Simulation summary

compound; symmetry; case; functional; remark; result; measured
FeNaO2; C2/m, #12; (001)-plane biaxial strain: +1.5%; BLYP; -; largest local magnetic moment (spin contribution) 3.853 Bohr magnetons; unstrained FeNaO2 (β, Pna21): ordered moment = 4.2 μB (for Fe, 290 K)
ordered LiTa0.5Nb0.5O3; R3, #146; (0001)-plane biaxial strain: +2%; PBE; -; (0001) out-of-plane strain -1.064 %; -
FeNi; R-3m, #166; -; WC; -; magnetic moment per atom 1.6 Bohr magnetons per atom; FeNi (alloy, Fm-3m): saturation moment per atom = 1.64 μB (magnetic induction)
B5CY; P4mm, #99; -; PBEsol; -; cell volume per atom 10 Å3/atom; -
InNaTe2; I4/mcm, #140; -; PBE; -; theoretical band gap 0.6 eV; -
Mn7Co; Im-3m; -; PET-OMat-S (machine-learned potential); -; formation energy 0.1 eV per atom; -
GeSi5N8; Pm; -1% biaxial strain in the (010) plane; MS2; -; average electron effective mass 0.47 m_0; -
AuZn2; Fm-3m, #225; fixed AuAl2 cell; revPBE; -; "density of states within about 0.2 eV of the Fermi energy 0.358 states/eV per atom; average Fermi velocity 11.41 10⁵ m/s"; -
ordered MoS0.5Se1.5; -; isolated sheet, +1% uniaxial strain along the shortest lattice vector; PBE; doubtful; ionisation energy 5.3 eV; -
AlMo2N6Zr3; P3m1, #156; +3% uniaxial strain parallel to [0001]; PBEsol; -; "density of states within about 0.4 eV of the Fermi energy 0.342 states/eV per atom; strain-induced change in total energy 16.79 meV atom⁻¹; applied uniaxial stress (σ > 0 for tension) 16.82 GPa"; -
CrN3Ti2; P-3m1, #164; -; PBEsol; -; cell volume per atom 9 Å3/atom; -
rock-salt InN; Fm-3m, #225; -; GFN1-xTB (tight binding); -; "Hill shear modulus 72.35 GPa; polycrystalline Young's modulus (Hill) 182.0 GPa; C11 290.4 GPa; C12 42.49 GPa; C44 49.67 GPa; Voigt-Reuss-Hill Poisson ratio ν_VRH 0.258"; -
S3W; Pm-3m, #221; (001)-plane biaxial strain: +3%; GFN1-xTB (tight binding); -; "strain-induced change in total energy 35.61 meV atom⁻¹; average in-plane stress (tensile positive) 6.805 GPa"; -
BVO4; Cmmm; -; TPSS; doubtful: the gap is so narrow that the bands may be crossed or inverted; theoretical direct band gap 0.143 eV; -
BaB6; Pm-3m; -1.2% biaxial strain in the (110) plane; PBEsol; -; minimum optical phonon frequency ω_min at the Γ point (imaginary modes negative) 182.9 1/cm; -
Ge2Pd2ScTa; R3m, #160; fixed ScTaPd2Sn2 cell; PBE; -; "mean nearest-neighbour distance 2.662 Å; first-shell ⟨d⟩ at the Ge site 2.918 Å"; -
AgAlMo12Pt2; P2/m, #10; -; PBE; -; density of states within about 0.4 eV of the Fermi energy 0.840 states/eV per atom; -
SiO2; I41/amd; -; PBE; -; theoretical band gap 5.8 eV; SiO2 (quartz, P3121): band gap = 9.0 eV (approximate)
tetragonal rutile O2V; -; at 5 gigapascals; r²SCAN; -; density of states within about 0.2 eV of the Fermi energy 0.839 states/eV per atom; -
AsMn2; P4/nmm, #129; -; LDA; -; largest local magnetic moment (spin contribution) 1.953 Bohr magnetons; AsMn2 (tetragonal): ordered moment = 3.5 μB (powder, for Mn, Mn(II) site, neutron diffraction)
ordered W0.5Mo0.5O3; P21/m, #11; -3% uniaxial strain parallel to [001]; rev-vdW-DF2; -; "longest Mo bond length in the first coordination shell 2.109 Å; mean lateral strain ε_lat 0.233 %"; -
Mn3Sn; P63/mmc, #194; FM; PBEsol; -; "lattice parameter a 5.376 Å; lattice parameter c 4.255 Å; density 8.842 g/cm³; mean nearest-neighbour distance 2.498 Å"; -
AlInPt; F-43m, #216; (001)-plane biaxial strain: +1.2%; PET-OMat-S (machine-learned potential); -; minimum optical phonon frequency ω_min at the Γ point (imaginary modes negative) 149.8 1/cm; -
IrRe3; I4/mmm, #139; (001)-plane biaxial strain: -2%; MS2; -; "density of states within about 0.2 eV of the Fermi energy 0.713 states/eV per atom; average Fermi velocity 5.836 10⁵ m/s"; -
B4N3P; Cm, #8; shear strain of +2.4% between the [010] and [100] directions; PBEsol; -; average electron effective mass 0.43 m_0; -
CoW15; Pm-3m, #221; -; EAM (force field); -; incompressibility 287 GPa; -
ordered Cd0.5Hg0.5S; P-4m2, #115; -; r2SCANh; -; theoretical band gap 1.2 eV; -
C4Si3Ta; P3m1, #156; -; GFN1-xTB (tight binding); -; cell volume per atom 12 Å3/atom; -
ordered Mg0.5Hg0.5Se0.25Te0.75; Cm, #8; -; PBE; -; formation energy -0.6 eV per atom; -
ordered PbZr0.5Ti0.5O3; Amm2, #38; +1% uniaxial strain parallel to [010]; PBE; doubtful; hole effective mass (harmonic mean over directions) 0.618 m_0; -
CSi6Sn; P-42m, #111; +0.75% uniaxial strain parallel to [001]; GFN1-xTB (tight binding); -; cell volume per atom 20 Å3/atom; -
AlB2-type B2Nb; P6/mmm, #191; (0001)-plane biaxial strain: -2.4%; PET-OMAD-S (machine-learned potential); -; "strain-induced change in total energy 12.99 meV atom⁻¹; average in-plane stress (tensile positive) -9.116 GPa"; -